Simulation summary

formula	space group	system	functional	total magnetic moment per atom [μB per atom]	lab value
Cs2Fe3CoF10	P-1	-	PBE+U	0.06	-
HfMnGe	P-62m	+1.5% uniaxial strain along [0001], other dimensions held	r²SCAN	0.90	-
tetragonal SbFeO3	P4mm	-	LDA	0.00	-
cadmium thiochromite thiospinel	-	-	LDA+U	0.86	saturation moment per atom = 0.8286 μB (single crystal, 4.5 K, SQUID magnetometry at 1 T)
monoclinic Cs2NaNi3F12	C2/m	-	r²SCAN	0.06	-
BiRuFe2O6	R3	+3% biaxial strain in the (0001) plane, other dimensions held	PBEsol	0.10	-
CoCu2	I4/mmm	-	revPBE	0.55	-
hexagonal PdCo2	P63/mmc	-	PBE	1.35	-
tetragonal MnCoNi6	P4/mmm	-	PBEsol	1.09	-
orthorhombic MoSiO4	Cmmm	-	r²SCAN	0.00	-
CdNiSe2	R3m	+1.6% biaxial strain in the (0001) plane	r²SCAN	0.41	-
cubic AuInCr4Se8	F-43m	in the unit cell of AuInCr4S8	r²SCAN	0.86	-
monoclinic SbFeO2F2	C2/c	biaxially strained by +2% in the (100) plane	PBEsol	0.00	-
Mn6GaBi	P-6m2	+1.6% uniaxial strain along [0001]	PBEsol	1.36	-
monoclinic Li5Sn2Mn5O12	C2	-	PBE+U	1.00	-
cubic YScFe4	F-43m	biaxially strained by -1.5% in the (001) plane	r²SCAN	1.11	-